According to PBE0, SmZrF7 [P21] (remark: 4f levels left out) has a calculated least direct gap of 9.24 eV. At the DFT-r2SCAN level, SmBO3 [P-1] (remark: 4f moments left out) shows a magnetic moment of 0.00 μB/atom. At the r2SCAN+rVV10 level, BBeS2 [I-42m] shows a density of 2.08 g/cm³ and a cohesive energy of 4.70 eV/atom. According to DFT-r2SCAN, MnNi4In [P63mc] has a magnetic moment of 0.98 μB/atom. According to DFT-PBE, pyrite-type P2Si [Pa-3] has a volume of 15.8 Å³/atom. In the lab, it shows a volume of 15.36 Å³/atom (diffraction). At the DFT-PBE level, Au2Cs4NiO2 [I4/mmm] shows a formation energy of -0.76 eV/atom. According to DFT-r2SCAN, PdCrTe2 [P-3m1] has a largest atomic moment of 3.43 μB, a magnetisation of 0.00 T, a size of the spin polarisation at Fermi level of 0.0 % and a lead of parallel spins over the best other order of -48 meV per magnetic atom. At the DFT-r2SCAN level, Rb2Te5 [C2/m] shows a calculated band gap of 0.61 eV. According to DFT-PBE, AuMn2 [I4/mmm] (transition: Néel) has an energy of disordered spins above the order of 304 meV per spin, a share of their size that disordered spins keep of 99 % and a change of pressure as the spins disorder of 2.2 GPa. At the r2SCAN+U level, CoMgMnO4 [Imma] shows a largest atomic moment of 2.67 μB, a magnetisation of 0.00 T and a lead of parallel spins over the best other order of -34 meV per magnetic atom. At the DFT-r2SCAN level, Ba2CoTeO6 [I4/mmm] shows a largest atomic moment of 2.51 μB, a magnetisation of 0.00 T and a lead of parallel spins over the best other order of -44.1 meV per magnetic atom. At the DFT-PBEsol level, AlRuTi2 [Fm-3m] shows a formation energy of -0.42 eV/atom. According to r2SCAN+rVV10, AsNTh [P4/nmm] (spin polarization neglected) has a volume of 20.9 Å³/atom. According to DFT-HSE06, CaLi2O4Ti [I-42m] has a calculated band gap of 6.40 eV. At the DFT-r2SCAN level, Co2H3Mn [Pnma] shows a density of 7.26 g/cm³, a cohesive energy of 3.29 eV/atom and a states at Fermi level of 0.191 per eV per atom. At the DFT-PBE level, BCrLiO4 [I-4] shows a density of 3.00 g/cm³, an energy above competing phases of 107 meV/atom and a cohesive energy of 5.59 eV/atom. According to DFT-r2SCAN, BaAlBO4 [Cm] has a formation energy of -3.09 eV/atom. At the HSEsol level, As3Cd2Cs3Hg [P-62m] shows a magnetic moment of 0.00 μB/atom. At the DFT-r2SCAN level, IMnO6Rb [P312] shows a density of 4.29 g/cm³, an energy above competing phases of -9 meV/atom and a cohesive energy of 3.72 eV/atom. At the r2SCAN+U level, Ba2CoO6Pt [C2] shows a formation energy of -1.88 eV/atom. According to DFT-r2SCAN, CoNiPt5 [Amm2] has a density of 18.20 g/cm³, a cohesive energy of 5.50 eV/atom and a states at Fermi level of 0.91 per eV per atom. According to DFT-r2SCAN, Cu2Mn3O8 [C2/m] has a magnetic moment of 0.54 μB/atom. According to DFT-PBE, CCrN3V3 [P-6m2] (spin polarization neglected) has a density of 6.27 g/cm³, a cohesive energy of 6.29 eV/atom and a states at Fermi level of 0.20 per eV per atom. At the r2SCAN+rVV10 level, Al3C3Nd [R3m] (remark: 4f moments left out) shows a magnetic moment of 0.00 μB/atom. According to r2SCAN+rVV10, CdK2P2Zn [Ibam] has a formation energy of -0.50 eV/atom. According to r2SCAN+U+rVV10, F8FeTi [C2/m] has a largest atomic moment of 3.19 μB, a magnetisation of 0.00 T and a lead of parallel spins over the best other order of -99 meV per magnetic atom. At the DFT-r2SCAN level, Al3Ni2U [P6/mmm] shows a magnetic moment of 0.00 μB/atom. According to r2SCAN+rVV10, Pb7S2Ta [P-6m2] has a density of 10.52 g/cm³, an energy above competing phases of 25 meV/atom, a cohesive energy of 4.01 eV/atom and a states at Fermi level of 0.40 per eV per atom. According to DFT (LDA), H4O4Pb [Fdd2] (compare: mixture) has a volume in LDA of 8.04 Å³ per atom and a formation energy in LDA of -1.203 eV per atom. According to DFT-r2SCAN, LiORb [P4/nmm] has a bulk modulus of 20 GPa. At the DFT-r2SCAN level, SSiZr [P4/nmm] shows a calculated band gap of 0.00 eV. Experimentally, it has a band gap of 0 eV (tetragonal layered, metallic, no gap). At the DFT-r2SCAN level, SmSn2Zn [P4/nmm] (remark: 4f moments left out) shows a magnetic moment of 0.00 μB/atom.